Simulation summary

| formula | symmetry | system | method | atomic volume [Å³/atom] | experiment |
|---|---|---|---|---|---|
| InCu₇O₄ | P2/m | - | PBE | 15 | - |
| PtGe | P63/mmc | - | PBE | 18 | PtGe (Pnma): volume = 16.14 Å³/atom (diffraction) |
| Pb₂HgS₂Te | I4mm | - | PBE | 30 | - |
| galena (PbS) | Fm-3m | at 3 GPa | LDA | 23 | PbS (Fm-3m) at ambient pressure: volume = 25.91 Å³/atom (150 K, diffraction) |
| WSSe | P2/m | - | rev-vdW-DF2 | 19 | - |
| Ag2Cu2PF | P4mm | at 10 GPa | r2SCAN | 14 | - |
| CoNiSi₄ | R-3m | (10-10) plane strained biaxially by -0.5% | SevenNet-l3i5 (machine-learned potential) | 13 | - |
| Na₃GdBr₆ | R3 | uniaxially strained by +1.5% along [0001] | PET-OMat-S (machine-learned potential) | 33 | - |
| AlB₃P₄ | P-43m | uniaxially strained by +4.5% along [111] | GFN1-xTB (tight binding) | 15 | - |
| low-temperature orthorhombic La₂CuO₄ | - | - | SevenNet-l3i5 (machine-learned potential) | 14 | volume = 13.58 Å³/atom (diffraction) |
| PbZnSSe | P3m1 | uniaxially strained by +0.75% along [1-100] | MACE-MPA-0+D3(BJ) (machine-learned potential) | 25 | - |
| LaYAl2O6 | P4/mmm | - | PBE | 11 | - |
| GaBAsSb | R3m | - | LDA | 19 | - |
| ZnTe | - | - | PBE+D3(BJ) | 29 | volume = 28.08 Å³/atom (diffraction) |
| Ir | - | - | r2SCAN | 14 | volume = 14.15 Å³/atom (diffraction) |
| B2 NiAl | Pm-3m | - | EAM (force field) | 13 | volume = 11.96 Å³/atom (diffraction) |